Within PBE, an ultrathin sheet of vanadium chromium chloride VCrCl<sub>6</sub> is found to have a vacuum work function of 5.82 eV.
rock-salt ZrN in Fm-3m, No. 225 was studied in PBEsol, where its density of electronic states g(E) within roughly 0.2 eV on either side of the Fermi level equals 0.340 states/eV per atom, its ⟨v<sub>F</sub>⟩ equals 10.05 10⁵ m/s, its direction-averaged ω<sub>p</sub> equals 8.739 eV and its (ρλ)_avg over directions equals 6.696 10⁻¹⁶ Ω m². In the lab, ZrN (Fm-3m) shows a plasma energy of 7.66 eV (film, 295 K, Drude-Lorentz fit to published optical spectra).
the Co-Cu compound CoCu in P-6m2, No. 187 ((10-10)-plane biaxial strain: +1.6%) was studied in PBE, where its density of electronic states g(E) within roughly 0.2 eV on either side of the Fermi level equals 0.967 states/eV per atom, its ⟨v<sub>F</sub>⟩ equals 3.324 10⁵ m/s, its spin polarization near the Fermi level equals -65.37 %, its largest on-site spin moment equals 1.634 μB, its total energy per atom referenced to zero strain equals 4.795 meV/atom and its mean in-plane normal stress in the tension-positive convention equals 4.246 GPa.
Within PBE, cubic ZrBaO<sub>3</sub> in Pm-3m, No. 221 (P4mm before relaxation) is found to have a bulk elastic modulus of 149 GPa.
Within vdW-DF2, ScAl3N4 in Cm (+2% biaxial strain in the (100) plane, other dimensions held) is found to have a computed electronic band gap of 3.58 eV.
Within PBEsol, S in Pmma, No. 51 is found to have a crystal density of 2.864 g cm⁻³, an average nearest-neighbor distance ⟨d<sub>NN</sub>⟩ of 2.322 Å, a cell parameter a of 7.713 Å, a b-axis length of 2.442 Å, a unit-cell edge length c of 3.947 Å and an average distance from the S site to its 6 nearest neighbors of 2.682 Å. In the lab, S (rhombic α, Fddd) shows a density of 2.07 g/cm³ (293 K).
Sc2GaN3 in I4/mmm was studied in GW (G0W0@PBE), where its computed electronic band gap equals 1.35 eV.
the hafnium zirconium niobium nitride Hf<sub>2</sub>ZrNb<sub>2</sub>N<sub>5</sub> in R-3m, No. 166 was studied in PW91, where its density of electronic states g(E) within roughly 0.2 eV on either side of the Fermi level equals 0.373 states/eV per atom.
NbZrSi<sub>2</sub>O<sub>8</sub> in P1, No. 1 was studied in PBEsol (remark: doubtful: it includes the strain energy of another functional's geometry), where its E<sub>f</sub> equals -2.74 eV atom⁻¹.
Within MACE-MPA-0 (machine-learned potential), the cadmium zinc oxide CdZn<sub>2</sub>O<sub>3</sub> in P3m1, No. 156 ((0001)-plane biaxial strain: +2%) is found to have a total energy per atom referenced to zero strain of 5.278 meV/atom and a mean in-plane normal stress in the tension-positive convention of 3.004 GPa.
SiO<sub>2</sub> in Fd-3m, No. 227 was studied in HSEsol, where its computed electronic band gap equals 7.24 eV. Experiment gives SiO2 (phase not stated) a band gap of 9.0 eV (indirect).
Within PW91, GaAlBN3 in P3m1 is found to have a computed electronic band gap of 3.21 eV.
4H-Ge was studied in PBEsol, where its elastic modulus C<sub>44</sub> equals 38.26 GPa, its Poisson's ratio from the Hill-averaged bulk and shear moduli equals 0.217, its Vickers hardness (empirical model) equals 6.720 GPa, its v<sub>L</sub> (polycrystal) equals 4.822 km s⁻¹, its transverse elastic wave velocity in the polycrystal equals 2.899 km s⁻¹ and its Θ<sub>D</sub> (elastic) equals 336.8 K. In the lab, Ge (Fd-3m) shows a Poisson's ratio of 0.207 (isotropic average of measured elastic constants), a microindentation hardness of 800 kgf/mm² (single crystal), a longitudinal speed of sound of 5.41 km/s, a transverse speed of sound of 3.18 km/s (298 K, quasi-isotropic) and a Debye temperature of 374 K (pure).
Within rev-vdW-DF2, spinel Cr<sub>2</sub>FeS<sub>4</sub> is found to have a density of electronic states g(E) within roughly 0.4 eV on either side of the Fermi level of 0.496 states/eV per atom, a spin polarization near the Fermi level of 87.76 % and a largest on-site spin moment of 3.038 μB. As measured, it has an ordered moment of 4.2 μB (for Fe, at 4.2 K, by neutron diffraction, on a powder).
Ca<sub>4</sub>KAsO<sub>3</sub> in P-6m2, No. 187 ((10-10)-plane biaxial strain: -1%) was studied in HSE06@PBE, where its computed smallest valence-to-conduction band gap at the same k-point equals 2.285 eV.
the Zr-Hf compound Zr<sub>3</sub>Hf in Pm-3m, No. 221 was studied in PBEsol, where its E<sub>f</sub> equals 0.04 eV atom⁻¹.
Within SCAN, the manganese germanide Mn<sub>3</sub>Ge in Pm-3m, No. 221 (remark: doubtful) is found to have an E<sub>f</sub> of -0.05 eV atom⁻¹.
Within HSE06@PBE, the magnesium tantalum niobium oxide MgTaNbO<sub>6</sub> in P4<sub>2</sub>nm, No. 102 (+2.25% (001) biaxial strain, out-of-plane dimension fixed) is found to have a computed smallest valence-to-conduction band gap at the same k-point of 4.290 eV.
Within rev-vdW-DF2, MoTaSeSTe<sub>2</sub> in P3m1, No. 156 is found to have an E<sub>f</sub> of -0.55 eV atom⁻¹.
the hafnium tantalum titanium silicide Hf<sub>2</sub>TaTiSi<sub>4</sub> in Pm, No. 6 was studied in PBEsol, where its density of electronic states g(E) within roughly 0.2 eV on either side of the Fermi level equals 0.415 states/eV per atom.
MgAlCH in P4/mmm was studied in r2SCAN, where its density of electronic states g(E) within roughly 0.2 eV on either side of the Fermi level equals 0.065 states/eV per atom.
KNaFeF4 in I4mm (at 9 GPa) was studied in vdW-DF2, where its magnetic moment per atom equals 0.00 μB per atom.
the Ti-Ag compound Ti<sub>3</sub>Ag in Pm-3m, No. 221 was studied in r2SCAN, where its density of electronic states g(E) within roughly 0.2 eV on either side of the Fermi level equals 1.667 states/eV per atom, its ⟨v<sub>F</sub>⟩ equals 1.633 10⁵ m/s and its largest on-site spin moment equals 0.002 μB.
Within GFN1-xTB (tight binding), Ge<sub>5</sub>Si<sub>9</sub> in Cm, No. 8 (under +3.6% shear between [001] and [010]) is found to have a computed smallest valence-to-conduction band gap at the same k-point of 0.667 eV.